{"compound": "Mn2STe", "space_group": "R-3m", "method": "PET-OMat-S (machine-learned potential)", "bulk modulus B_0 [GPa]": 51}
{"compound": "K3ZnCl5", "space_group": "I4/mcm", "method": "DFT (PBEsol)", "direction-averaged hole mass m_h (harmonic mean) [m_0]": 2.598}
{"compound": "CdZnW2O8", "space_group": "P2", "system": "under 5 GPa", "method": "HSE06@PBE", "theoretical E_g^dir [eV]": 4.776}
{"compound": "Ta5NbRu6", "space_group": "C2/m", "method": "PET-OMAD-S (machine-learned potential)", "lowest zone-centre optic mode frequency (negative when imaginary) [cm-1]": 59.60}
{"compound": "Sc2GaAlO6", "space_group": "P-6m2", "system": "under 16 GPa", "method": "PW91", "theoretical E_g^dir [eV]": 4.097}
{"compound": "Ta2Nb2WP5", "space_group": "R-3m", "method": "PET-OMat-S (machine-learned potential)", "Hill-averaged shear modulus G_H [GPa]": 56.61, "Young's modulus (Voigt–Reuss–Hill average) [GPa]": 152.2, "elastic constant C11 [GPa]": 234.4, "elastic constant C12 [GPa]": 122.4, "elastic constant C13 [GPa]": 140.1, "elastic constant C33 [GPa]": 198.0}
{"compound": "VSi", "space_group": "Cmmm", "method": "DFT-LDA", "crystallographic density D_x [g/cm^3]": 5.299, "nearest-neighbor distance averaged over all atoms [Å]": 2.447, "unit-cell edge length a [Å]": 3.207, "b lattice parameter [Å]": 4.178, "c-axis lattice parameter [Å]": 3.696, "average V-site bond length (12 nearest neighbors) [Å]": 2.623}
{"compound": "Ba2ZrTiO6", "space_group": "P4/mmm", "method": "rigid-ion Morse (force field)", "remark": "without LO-TO splitting", "highest optical phonon frequency at Γ [cm-1]": 855}
{"compound": "LaRu3SiSb", "space_group": "P-6m2", "system": "+1.6% uniaxial strain along [1-100]", "method": "DFT (PBEsol)", "V/N [Å³ per atom]": 18}
{"compound": "YInN2", "space_group": "P4/mmm", "method": "PET-OMAD-S (machine-learned potential)", "V/N [Å³ per atom]": 14}
{"compound": "GdErV2O8", "space_group": "I-4m2", "method": "CHGNet 0.3.0 (machine-learned potential)", "V/N [Å³ per atom]": 14}
{"compound": "W2S3Se", "space_group": "P3m1", "method": "rVV10", "V/N [Å³ per atom]": 19}
{"compound": "RuMn3O8", "space_group": "Pm", "method": "MS2", "remark": "not the ground state; doubtful: it includes the strain energy of another functional's geometry", "heat of formation [eV per atom]": -1.7}
{"compound": "wurtzite indium mononitride", "method": "r2SCAN meta-GGA", "heat of formation [eV per atom]": -0.1, "measured": "formation enthalpy -4.6 kcal/mol, or -0.0997 eV/atom (wurtzite, 298 K)"}
{"compound": "ScAl3N4", "space_group": "Pmm2", "method": "GW (G₀W₀@PBEsol)", "theoretical band-gap energy [eV]": 3.9}
{"compound": "Al3As2Sb", "space_group": "Imm2", "method": "DFT (PBEsol)", "lowest zone-centre optic mode frequency (negative when imaginary) [cm-1]": 70.88}
{"compound": "Ga2BP3", "space_group": "P3m1", "method": "DFT (PBEsol)", "heat of formation [eV per atom]": -0.2}
{"compound": "In3GaSe2S2", "space_group": "R3m", "system": "biaxially strained by +2% in the (0001) plane", "method": "MACE-MPA-0+D3(BJ) (machine-learned potential)", "strain energy E_s [meV per atom]": 6.681, "mean biaxial stress (tension positive) [GPa]": 1.898}
{"compound": "Nb5C6", "space_group": "P63/mcm", "method": "DFT (PBE)", "heat of formation [eV per atom]": -0.2}
{"compound": "NaNiZrO4", "space_group": "Imma", "method": "r2SCAN meta-GGA", "max. atomic spin moment m_s [Bohr magnetons]": 0.990}
{"compound": "zincblende magnesium monoxide", "system": "keeping the ZnO lattice", "method": "DFT (PBE)", "bulk modulus B_0 [GPa]": 114, "measured": "unstrained MgO (rock salt, Fm-3m): bulk modulus 162.8 GPa (single crystal, 300 K, Brillouin light scattering with XRD)"}
{"compound": "Zr3Se5Te", "space_group": "P3m1", "method": "r2SCAN+rVV10", "remark": "doubtful: it includes the strain energy of another functional's geometry", "heat of formation [eV per atom]": -1.5}
{"compound": "BaSiN2", "space_group": "R3m", "method": "PBE+D3(BJ)", "theoretical band-gap energy [eV]": 0.8, "measured": "BaSiN2 (Cmce): optical gap 4.1 eV (roughly, at an unstated temperature)"}
{"compound": "Co2Ni2Ag", "space_group": "R-3m", "method": "DFT (PBE)", "magnetic moment [Bohr magnetons per atom]": 0.9}
{"compound": "GaAlN2", "space_group": "P3m1", "system": "+1% biaxial strain in the (0001) plane", "method": "PBE+D3(BJ)", "average electron effective mass [m_0]": 0.23}
{"compound": "Ir4Mn3Al", "space_group": "Im-3m", "method": "DFT (PBEsol)", "V/N [Å³ per atom]": 13}
{"compound": "CsCl-type ScAg", "method": "DFT (PBE)", "bulk modulus B_0 [GPa]": 81}
{"compound": "ScCd2", "space_group": "Fd-3m", "method": "r2SCAN meta-GGA", "N(E) within ~0.2 eV of E_F [states/eV per atom]": 0.959}
{"compound": "Ga3Al3As5Sb", "space_group": "P3m1", "system": "biaxially strained by -3% in the (10-10) plane", "method": "DFT (PBE)", "c-axis lattice parameter [Å]": 19.59, "crystallographic density D_x [g/cm^3]": 4.587, "nearest-neighbor distance averaged over all atoms [Å]": 2.454, "distance from gallium to the closest atom in its first coordination shell [Å]": 2.449, "largest Ga–ligand distance in the first coordination shell [Å]": 2.618, "perpendicular strain ε_⊥ along the (10-10) normal [%]": 1.948}
{"compound": "RuNiSi4", "space_group": "R-3m", "system": "at 4 GPa", "method": "vdW-DF-cx", "N(E) within ~0.2 eV of E_F [states/eV per atom]": 0.340}
{"compound": "wurtzite zinc monoselenide", "space_group": "P63mc", "system": "biaxially strained by +3% in the (0001) plane", "method": "DFT (PBEsol)", "V/N [Å³ per atom]": 23, "measured": "unstrained ZnSe (P63mc): volume 22.39 Å³/atom (diffraction)"}
{"compound": "Mo4CoPtNi2", "space_group": "P4/mmm", "method": "WC", "N(E) within ~0.2 eV of E_F [states/eV per atom]": 0.795, "spin polarisation in the vicinity of the Fermi level [%]": 5.72, "max. atomic spin moment m_s [Bohr magnetons]": 0.778}